formula  symmetry  functional  result  observed
intermetallic WMo₆  R-3, #148  SevenNet-0 (machine-learned potential)  C44 34.40 GPa; ν_VRH 0.479; longitudinal wave speed c_L in a polycrystal 4.952 km s⁻¹; polycrystalline shear wave velocity 1.004 km s⁻¹; Θ_D (elastic) 135.7 K  -
lead tin selenide Pb₄SnSe₅  I4/mmm, #139  PET-OMat-S (machine-learned potential)  C44 12.50 GPa; ν_VRH 0.277; longitudinal wave speed c_L in a polycrystal 3.108 km s⁻¹; polycrystalline shear wave velocity 1.725 km s⁻¹; Θ_D (elastic) 184.9 K  -
ordered Cd₀.₅Zn₀.₅Te₀.₇₅Se₀.₂₅  R3m, #160  Stillinger-Weber (force field)  C44 20.68 GPa; highest Γ-point phonon frequency of the simulation cell 291.0 cm⁻¹; ν_VRH 0.304; longitudinal wave speed c_L in a polycrystal 3.758 km s⁻¹; polycrystalline shear wave velocity 1.995 km s⁻¹; Θ_D (elastic) 214.7 K  -
ordered FeNiAs₀.₅P₀.₅  R-3m, #166  PET-OMat-S (machine-learned potential)  C44 74.96 GPa  -
intermetallic PdNi₄  R-3m, #166  MACE-MPA-0 (machine-learned potential)  C44 79.62 GPa; ν_VRH 0.311; longitudinal wave speed c_L in a polycrystal 5.815 km s⁻¹; polycrystalline shear wave velocity 3.044 km s⁻¹; Θ_D (elastic) 443.0 K  -
intermetallic CoCu  P-6m2, #187  SevenNet-0 (machine-learned potential)  C44 37.55 GPa  -
ordered In₁.₅Al₀.₅O₃  R3, #146  PBEsol  C44 71.52 GPa; highest Γ-point phonon frequency of the simulation cell 627.0 cm⁻¹; ν_VRH 0.311; longitudinal wave speed c_L in a polycrystal 6.458 km s⁻¹; polycrystalline shear wave velocity 3.380 km s⁻¹; Θ_D (elastic) 498.1 K  -
GaAl4N5  R3m  SevenNet-0+D3(BJ) (machine-learned potential)  C44 84.15 GPa  -
intermetallic Ag₅CuSn₆  R-3, #148  PET-OMAD-S (machine-learned potential)  C44 26.66 GPa; highest Γ-point phonon frequency of the simulation cell 196.9 cm⁻¹; ν_VRH 0.399  -
TaTi5C4Si2  P3m1  PET-OMAD-S (machine-learned potential)  C44 164.8 GPa; ν_VRH 0.223  -
AlInCO  P3m1, #156  MACE-MPA-0 (machine-learned potential)  C44 37.16 GPa  -
intermetallic Ag₂CuIn  P3m1, #156  PET-OMAD-S (machine-learned potential)  C44 38.67 GPa; ν_VRH 0.378; longitudinal wave speed c_L in a polycrystal 3.727 km s⁻¹; polycrystalline shear wave velocity 1.651 km s⁻¹; Θ_D (elastic) 216.3 K  -
ordered In₀.₆Ga₀.₄P₀.₈As₀.₂  R3m, #160  SevenNet-l3i5 (machine-learned potential)  C44 32.76 GPa; ν_VRH 0.254; hardness (Vickers, empirical estimate) 5.346 GPa; longitudinal wave speed c_L in a polycrystal 4.848 km s⁻¹; polycrystalline shear wave velocity 2.784 km s⁻¹; Θ_D (elastic) 315.6 K  -
SnPbSSe  P3m1, #156  PET-OMAD-S (machine-learned potential)  C44 30.46 GPa; ν_VRH 0.234; longitudinal wave speed c_L in a polycrystal 2.872 km s⁻¹; polycrystalline shear wave velocity 1.692 km s⁻¹; Θ_D (elastic) 187.1 K  -
scandium oxide Sc₂O₃  R-3c, #167  r2SCAN  C44 92.86 GPa; ν_VRH 0.296; longitudinal wave speed c_L in a polycrystal 8.872 km s⁻¹; polycrystalline shear wave velocity 4.773 km s⁻¹; Θ_D (elastic) 699.3 K  Sc2O3 (Ia-3): Poisson's ratio 0.288 (polycrystal, 99.8% dense, ultrasonic pulse-echo), longitudinal speed of sound 8.8 km/s (at room temperature, by ultrasonic pulse-echo, on a polycrystal), transverse speed of sound 4.801 km/s (polycrystal, 99.8% dense, ultrasonic pulse-echo)
Cu₄Ru₄Zr₂YTb  P3m1, #156  PET-OMat-S (machine-learned potential)  C44 23.61 GPa; highest Γ-point phonon frequency of the simulation cell 262.6 cm⁻¹  -